Computed values

polar LiOsO3 | r2SCAN | enthalpy of formation: -1.53 eV atom⁻¹
Y2GeO2 (space group I4/mmm) | r2SCAN+rVV10 | crystal density: 5.02 g/cm3 | energy relative to competing phases: 190 meV/atom | energy of cohesion: 6.40 eV atom⁻¹ | DOS at the Fermi level: 0.35 per eV per atom
GeS2 (space group I-42d), Co in an interstitial position (Co(i)) | r2SCAN, against HSE06's band edges | defect donor level below the conduction band edge: 1.09 eV | acceptor transition level relative to the valence band maximum: 2.61 eV | deepest defect level measured from the nearest band edge: 1.09 eV
AuTi5N4 (space group R-3m), compare: mixture | RPBE | RPBE equilibrium volume: 11.40 Å³/atom | RPBE formation energy: -1.310 eV atom⁻¹
MgTa2O6 (space group P42/mnm) | HSE06 (on a learned potential's structures, which DFT didn't relax again where its forces were small, with any size correction from that potential's own relaxations, and in HSE06's lattice) | O vacancy migration barrier along the lowest-energy path (HSE06): 0.86 eV
Pd (space group Fm-3m), no spin | r2SCAN | enthalpy of formation: 0.01 eV atom⁻¹
YZn3 (space group Pnma) | r2SCAN | enthalpy of formation: -0.41 eV atom⁻¹; vs expt.: formation enthalpy = -160 kJ/mol, or -0.41 eV per atom (give or take 0.02, extrapolated from higher temperatures, at 298 K, from the vapour pressure of zinc)
Hf2Rh5Ga (space group Pbam) | r2SCAN | mean atomic volume: 15.0 Å³/atom
(310) Mo3Ir surface (space group Pm-3n) | r2SCAN | surface energy per unit area: 3.03 J m-2
MnFe6Co5 (space group Cmmm) | r2SCAN | G-modulus: 101 GPa | Young's modulus: 255 GPa
(110) LaCuTeS surface (space group P21/c) | r2SCAN+rVV10 | surface energy per unit area: 0.75 J m-2
Er2UCo2 (space group C2/m) | r2SCAN | enthalpy of formation: -0.17 eV atom⁻¹
(010) Na3GeTe3 surface (space group C2/c) | r2SCAN+rVV10 | surface energy per unit area: 0.25 J m-2
(21-5) AsTeSe surface (space group C2/m) | r2SCAN+rVV10 | surface energy per unit area: 0.26 J m-2
K2Ti8O17 (space group C2/m) | r2SCAN+U | calculated E_g^dir: 3.46 eV
rock-salt KCl (space group Fm-3m) | r2SCAN | crystal density: 1.99 g/cm3 | energy relative to competing phases: -341 meV/atom | energy of cohesion: 3.31 eV atom⁻¹; vs expt.: density = 1.98 g/cm³ (specific gravity), cohesive energy = 155 kcal/mol
TbMn4Si2 (space group P42/mnm), ion: Mn, by: vacancy, directions: 1 | r2SCAN (on a learned potential's structures, which DFT didn't relax again where its forces were small, with any size correction from that potential's own relaxations) (remark: here with no correction for the supercell's size) | Mn vacancy migration barrier along the lowest-energy path: 1.13 eV
tetragonal SrWO4 | DD-r2SCANH with spin-orbit coupling | calculated bandgap energy: 7.53 eV
NaSrTa2O6 (space group Cmmm) | r2SCAN+rVV10 | bulk elastic modulus: 172 GPa
La2ZnTiO6 (space group P21/c) | r2SCAN | crystal density: 6.54 g/cm3 | energy relative to competing phases: -2 meV/atom | energy of cohesion: 6.38 eV atom⁻¹
(20-23) ZrAuAl surface (space group P63mc) | r2SCAN | surface energy per unit area: 1.84 J m-2
BaMnO4 (space group Pnma) | r2SCAN+rVV10 | net magnetic moment μ: 0.17 μB/atom
Sn15GeO32 (space group Fmmm) | r2SCANh | net magnetic moment μ: 0.00 μB/atom
(102) V3Mn2Ru surface (space group P4/mmm) | r2SCAN | workfunction: 4.17 eV